DFT results

r²SCAN+U predicts that MnGe2O6 (P42/mnm) has a maximum atomic magnetic moment μ_max of 2.60 μB, a saturation magnetisation μ_0M_s of 0.42 T and an energy of the lowest non-ferromagnetic order relative to the ferromagnetic state of 0.8 meV per magnetic atom.

PBEsol predicts that Os4ScB4 (I41/acd, no. 142) has a theoretical density of 13.85 g/cm3, a formation energy with respect to competing phases of 141 meV atom⁻¹ and an electronic density of states at the Fermi level N(EF) of 0.58 per eV per atom.

r²SCAN+U predicts that Co2CuO4 (I41/amd, no. 141) has an integrated intensity of the strongest infrared band of 1057 km/mol per formula unit, a total IR intensity per unit volume of 47.71 km/mol per Å³, a strength of the most intense infrared absorption line normalised to the summed strength of all lines of 34 % and an ω_max(Γ) without LO-TO splitting of 707 cm⁻¹. Experimentally, Co2CuO4 (alloy, Fd-3m) has a highest zone-centre phonon of 681 cm⁻¹ (Raman at room temperature).

r2SCAN predicts that Ga4Ge3O12 (C2/m, no. 12) (temperature: 300) has a κL along the highest-κ direction at 300 K (r2SCAN, BTE) of 25.21 W/(m K), an isotopically pure average lattice thermal conductivity at 300 K (r2SCAN, BTE) of 16.05 W/(m K), a four-phonon scattering fraction for heat-carrying modes at 300 K from the Boltzmann transport equation with r2SCAN of 3.4 %, a phonon MFP at 50% of cumulative κL at 300 K from the Boltzmann transport equation with r2SCAN of 61.2 nm, a κL along a at 300 K (BTE, r2SCAN) of 11.79 W/(m K) and a b-axis κl at T = 300 K obtained by solving the BTE with the r²SCAN functional of 25.21 W/(m K).